First-principles data

When La12Ni6Hg (Im-3) is calculated with r²SCAN+rVV10, the mean atomic volume is 27.1 Å³/atom.
When alpha-Si3N4 (P31c) is calculated with SCAN, the mean atomic volume is 10.4 Å³/atom. As measured, Si3N4 (P31c) has a volume of 10.49 Å³/atom (diffraction).